Calculated properties

| Formula | Space group | Case | Method | Remark | Result | measured |
|---|---|---|---|---|---|---|
| NaSr2SiBr | P4mm | - | GGA-PBEsol | without LO-TO splitting | highest-frequency Γ mode without LO–TO splitting 270 cm-1 | - |
| tetragonal Pb$_2$FeNbO$_6$ | P4/mmm, no. 123 | +1% uniaxial strain along [001] | GGA-PBE | not the ground state | magnetic moment per atom 0.41 Bohr magnetons per atom | - |
| tetragonal InAuP$_2$ | P$\bar{4}$m2, no. 115 | on the lattice of InGaP2 | GGA-PBE | - | avg. NN distance r$_{NN}$ 2.447 angstrom; average distance from the Au site to its 4 nearest neighbors 2.409 angstrom | - |
| orthorhombic Pb$_2$TiSnO$_6$ | Amm2, no. 38 | - | GGA-PBE | - | mean atomic volume 13.8 Å³/atom | - |
| orthorhombic BeZnSeTe | Pmm2, no. 25 | +2.4% biaxial strain in the (100) plane | PET-MAD-S 1.6+D3(BJ) (machine-learned potential) | - | strain energy per atom 4.696 meV/atom; average in-plane stress (σ$_{xx}$ + σ$_{yy}$)/2 (tensile > 0) 1.278 GPa | - |
| WTiMoS$_6$ | - | freestanding sheet, -1% uniaxial strain in its plane, at right angles to a shortest lattice vector | optB86b-vdW | - | electron affinity χ 5.92 eV | - |
| monoclinic ZrSi$_5$N$_8$ | Pm, no. 6 | - | PET-OMAD-S (machine-learned potential) | - | mean atomic volume 11.5 Å³/atom | - |
| tetragonal SrAl$_2$TiO$_6$ | P4/mmm, no. 123 | on the lattice of SrAl2ZrO6 | TPSS | - | reciprocal of the direction-averaged inverse hole effective mass 0.660 m₀ | - |
| CuSnO2 | - | sheet | PET-OMAD-S (machine-learned potential) | without LO-TO splitting | highest-frequency Γ mode without LO–TO splitting 561 cm-1 | - |
| hexagonal CaMg$_4$Sc | P$\bar{6}$m2, no. 187 | - | LAK | - | calculated bandgap energy 0.00 eV | - |
| trigonal Pb$_2$Si$_4$CGe$_5$ | P3m1, no. 156 | - | revPBE | - | density of states N(E) averaged over approximately E$_F$ ± 0.4 eV 0.366 states/eV per atom | - |
| HfZr2TiO8 | Amm2 | at 16 GPa | GGA-PBE | - | longest Zr–neighbour distance in the first coordination sphere 2.056 angstrom; volumetric strain -7.878 % | - |
| trigonal TaMoS$_2$Te$_2$ | P3m1, no. 156 | at 2 GPa | rev-vdW-DF2 | - | density of states N(E) averaged over approximately E$_F$ ± 0.2 eV 0.614 states/eV per atom | - |
| rosiaite-type PbSb$_2$O$_6$ | - | - | r2SCAN0 | doubtful: the step to a band edge, which was taken from another method's bands, may not hold here | calculated bandgap energy 4.28 eV | band gap = 3.54 eV (powder, UV-vis diffuse reflectance) |
| rhombohedral AuVO$_2$ | R$\bar{3}$m, no. 166 | +2.25% uniaxial strain along [0001] | PBE+D3(BJ) | - | density of states N(E) averaged over approximately E$_F$ ± 0.2 eV 0.398 states/eV per atom; average v$_F$ 3.122 10⁵ m/s; spin polarisation near the Fermi level 75.42 %; highest spin magnetic moment among all atomic sites 0.966 μB; strain energy per atom 0.613 meV/atom; uniaxial stress (tension positive) 0.942 GPa | - |
| triclinic Cr$_3$NbO$_7$ | P$\bar{1}$, no. 2 | - | PBE+U | - | highest spin magnetic moment among all atomic sites 3.050 μB | - |
| monoclinic In$_6$AlAs$_7$ | Cm, no. 8 | -1.6% uniaxial strain along [100] | r²SCAN | - | strain energy per atom 1.264 meV/atom; uniaxial stress (tension positive) -0.902 GPa | - |
| tetragonal TiO$_2$ | P4$_2$/nmc, no. 137 | on the lattice of HfO2 | GGA-PBE | - | calculated bandgap energy 1.72 eV | unstrained TiO2 (phase not stated): band gap = 3.2 eV (bulk) |
| Al2O3 | R-3 | -1.5% biaxial strain in the (0001) plane | HSE06 | - | calculated bandgap energy 7.79 eV | unstrained Al2O3 (R-3c): band gap = 8.8 eV |
| rhombohedral MoSeTe | R3m, no. 160 | - | HSE06@PBE | - | calculated direct band gap 1.937 eV | - |
| CdSiNSb | P3m1 | at 0.5 GPa | LAK | - | calculated bandgap energy 0.00 eV | - |
| Ta3NbTi2C6 | C2 | at 10 GPa | GGA-PBE | - | mean atomic volume 10.5 Å³/atom | - |
| rhombohedral SnGe$_4$SiN$_8$ | R3m, no. 160 | - | PET-OMAD-S (machine-learned potential) | - | lowest optical phonon frequency at Γ (imaginary shown as negative) 151.9 cm-1 | - |
| MnFeNi2 | Pmmm | -2.4% uniaxial strain along [001] | GGA-PBE | - | lattice parameter a 2.616 angstrom; lattice constant b 3.486 angstrom; lattice parameter c 5.141 angstrom; ρ 8.079 g/cm3; avg. NN distance r$_{NN}$ 2.525 angstrom; shortest Ni–neighbor distance in the first coordination shell 2.520 angstrom | - |